Computed values

Calculations on MnCo₅ in P6̄2m with r2SCAN meta-GGA yield a max. atomic moment of 3.39 μ_B, a magnetization of 2.16 T, an unsigned degree of spin polarisation at E_F of 60 % and an energy of the lowest non-ferromagnetic order relative to the ferromagnetic state of 35 meV per magnetic atom.

With r²SCAN+U, we obtain for Ca12Fe8Zr8GeSi3O48 in I-4 a max. atomic moment of 3.78 μ_B, a magnetization of 0.00 T and an energy of the lowest non-ferromagnetic order relative to the ferromagnetic state of -14 meV per magnetic atom.

With r2SCAN meta-GGA, we obtain for Sc₂Mg in Cmcm (remark: the magnetic order is undecided) a max. atomic moment of 0.32 μ_B, a magnetization of 0.17 T, an unsigned degree of spin polarisation at E_F of 9 % and an energy of the lowest non-ferromagnetic order relative to the ferromagnetic state of 2 meV per magnetic atom.

With r2SCAN meta-GGA, we obtain for Ta₂Ru in I4/mmm a max. atomic moment of 0.23 μ_B, a magnetization of 0.05 T, an unsigned degree of spin polarisation at E_F of 42 % and an energy of the lowest non-ferromagnetic order relative to the ferromagnetic state of 6 meV per magnetic atom.

Calculations on Fe4AlGe in C2/m with r2SCAN meta-GGA yield a max. atomic moment of 2.62 μ_B, a magnetization of 1.57 T, an unsigned degree of spin polarisation at E_F of 30 % and an energy of the lowest non-ferromagnetic order relative to the ferromagnetic state of 88 meV per magnetic atom.

With r2SCAN meta-GGA, we obtain for CoGa₇Si₈O₂₈ in P1 a max. atomic moment of 2.84 μ_B, a magnetization of 0.00 T and an energy of the lowest non-ferromagnetic order relative to the ferromagnetic state of -2 meV per magnetic atom.

Calculations on Mn₂VAl in Fm3̄m with r2SCAN meta-GGA yield a max. atomic moment of 3.29 μ_B, a magnetization of 0.88 T and an unsigned degree of spin polarisation at E_F of 12 %. Experiment gives it an ordered moment of 1.5 μB (for Mn, give or take 0.3, by neutron diffraction) and a saturation moment per atom of 0.455 μB (L2_1).

Calculations on Sr₈PbCu₇F₃₂ in Immm with r²SCANh (remark: the magnetic order is undecided) yield a max. atomic moment of 0.80 μ_B, a magnetization of 0.02 T and an energy of the lowest non-ferromagnetic order relative to the ferromagnetic state of 0.0 meV per magnetic atom.

With r2SCAN meta-GGA, we obtain for AuCu3-type UGe₃ in Pm3̄m a max. atomic moment of 1.79 μ_B, a magnetization of 0.00 T, an unsigned degree of spin polarisation at E_F of 0.00 % and an energy of the lowest non-ferromagnetic order relative to the ferromagnetic state of -91 meV per magnetic atom.

With HSE06 hybrid DFT, we obtain for BaCe₂EuO₆ in Pmn2₁ (remark: the magnetic order is undecided) a max. atomic moment of 6.77 μ_B, a magnetization of 0.50 T and an energy of the lowest non-ferromagnetic order relative to the ferromagnetic state of 0.0 meV per magnetic atom.

Calculations on Ni₂VO₂(BO₃) in P2₁2₁2 with r²SCAN+U yield a max. atomic moment of 1.70 μ_B, a magnetization of 0.00 T and an energy of the lowest non-ferromagnetic order relative to the ferromagnetic state of -54 meV per magnetic atom.

Calculations on LaMnGe₂ in Cmcm with r2SCAN meta-GGA yield a max. atomic moment of 3.71 μ_B, a magnetization of 0.00 T, an unsigned degree of spin polarisation at E_F of 0.00 % and an energy of the lowest non-ferromagnetic order relative to the ferromagnetic state of -96 meV per magnetic atom.

With r²SCAN+rVV10, we obtain for Pb15VS48 in P1 a max. atomic moment of 1.62 μ_B, a magnetization of 0.00 T and an energy of the lowest non-ferromagnetic order relative to the ferromagnetic state of -15 meV per magnetic atom.

With r2SCAN meta-GGA, we obtain for Lu₂Mn₁₂P₇ in P6̄ a max. atomic moment of 3.68 μ_B, a magnetization of 0.00 T, an unsigned degree of spin polarisation at E_F of 0.00 % and an energy of the lowest non-ferromagnetic order relative to the ferromagnetic state of -62 meV per magnetic atom.

Calculations on Cs₂MnF₆ in Fm3̄m with r²SCAN+U (remark: the magnetic order is undecided) yield a max. atomic moment of 2.50 μ_B, a magnetization of 0.20 T and an energy of the lowest non-ferromagnetic order relative to the ferromagnetic state of 0.0 meV per magnetic atom.

With r²SCAN+U, we obtain for Li4Ti2V3O10 in P-1 (remark: the magnetic order is undecided) a max. atomic moment of 1.75 μ_B, a magnetization of 0.00 T and an energy of the lowest non-ferromagnetic order relative to the ferromagnetic state of -68 meV per magnetic atom.